| Crystal | Symmetry | Case | Method | Remark | Result | experimental value |
|---|---|---|---|---|---|---|
| ScMnFeB2 | I-4m2, #119 | - | GGA-PBEsol | - | mean density of states in a window of roughly ±0.4 eV centred on EF 0.636 states/eV per atom; spin polarization ratio near the Fermi energy 27.06 %; maximum local spin moment 1.467 μB | - |
| La2AuCu | - | (110) film, about 8 Å thick (on the ordered crystal's own axes), with Hg for the outermost Au | GGA-PBEsol | - | calculated band gap 0.00 eV | - |
| ringwoodite (Mg2SiO4) | - | substitutional Re on the Mg site (ReMg), 1 in 8 | PET-OMat-S+D3(BJ) (machine-learned potential) | - | substitution energy E_sub 7.24 eV | - |
| Nb5CrMn4 | P4/mmm | - | GGA-PBEsol | - | V/N 14.0 A^3/atom | - |
| Mg4As3P5 | P1 | - | HSE06 | - | calculated band gap 1.97 eV | - |
| Fe5Co3PtNi | P4mm, #99 | - | r²SCAN | - | V/N 12.0 A^3/atom | - |
| TiHf2C2N | P3m1 | neutral C vacancy (next to 3 Hf and 3 Ti), 24-atom cell | GGA-PBEsol | - | mean density of states in a window of roughly ±0.4 eV centred on EF 0.270 states/eV per atom | - |
| 1T-NbSe2 | P-3m1, #164 | - | r2SCAN+rVV10 | - | V/N 22.1 A^3/atom | NbSe2 (P-6m2): volume = 22.24 Å³/atom (diffraction) |
| ZrSc2Ir6Co3 | C2/m | - | GGA-PBEsol | - | V/N 14.1 A^3/atom | - |
| (11-20)-oriented CoAg2Al2 surface | R3m, #160 | 5.6 Å film | r²SCAN | - | mean density of states in a window of roughly ±0.2 eV centred on EF 0.337 states/eV per atom; spin polarization ratio near the Fermi energy -12.89 %; maximum local spin moment 1.936 μB | - |
| Y8Ge5Te | I-4, #82 | substitutional Sb on the Ge site (SbGe) (site 1 of 2), 1 in 10 | GGA-PBEsol | - | substitution energy E_sub -0.27 eV | - |
| CsK3V4N8 | P-4m2 | - | r²SCAN | - | ΔHf -0.96 eV/atom | - |
| Ca2Ir2GaSi | P4mm, #99 | substitutional Y on the Ca site (YCa) (8-fold site), 1 in 8 | r²SCAN | - | lattice parameter a 4.194 angstrom; lattice constant c 6.903 angstrom; avg. dopant–NN distance (8 neighbors) 3.026 angstrom; atomic volume change ΔΩ/Ω0 -0.613 % | - |
| InSbSe | Cm, #8 | - | r2SCAN+D3(BJ) | - | ΔHf -0.41 eV/atom | - |
| Sr2Pt4PdGa3 | P-4m2, #115 | substitutional Zn on the Ga site (ZnGa) (8-fold site), 1 in 12 | r²SCAN | - | mean density of states in a window of roughly ±0.4 eV centred on EF 0.388 states/eV per atom | - |
| YPt2Al3 | P-3m1 | neutral Pt vacancy, 54-atom cell, from the pure elements | r²SCAN | - | defect formation energy 2.60 eV | - |
| Ge3BiGaTe6 | Cm, #8 | neutral missing Te atom (VTe) (site 5 of 6), 33-atom cell | rVV10 | - | mean density of states in a window of roughly ±0.4 eV centred on EF 0.358 states/eV per atom | - |
| ordered In2.5Ga0.5NAs2 | Cm, #8 | - | r²SCAN | - | ΔHf -0.08 eV/atom | - |
| Pd5Al3 | P6_3/mcm, #193 | neutral Al self-interstitial (Al_i), 32-atom cell | r²SCAN | - | maximum atomic displacement in the host lattice 0.318 angstrom | - |
| La10In3Sb3 | P-62m, #189 | - | MS1 | - | mean density of states in a window of roughly ±0.4 eV centred on EF 1.092 states/eV per atom | - |
| Rh5CoAl4 | P4/mmm | (110) surface, 8.3 Å film | HSE06 | - | mean density of states in a window of roughly ±0.2 eV centred on EF 0.308 states/eV per atom; spin polarization ratio near the Fermi energy 2.53 %; maximum local spin moment 2.469 μB | - |
| Nb5Mn | P4/mmm | - | r²SCAN | - | lattice parameter a 3.197 angstrom; lattice constant c 9.828 angstrom; ρ_calc 8.587 g/cc; average nearest-neighbor distance ⟨dNN⟩ 2.761 angstrom; minimum interatomic distance 2.706 angstrom | - |
| CsYbI3 | Pnma, #62 | - | HSE06 | 4f levels left out | calculated band gap 4.91 eV | - |
| (100)-oriented ordered CdS0.6Se0.2Te0.2 surface | Imm2, #44 | 4.3 Å film | r²SCAN | - | electron affinity 3.60 eV | - |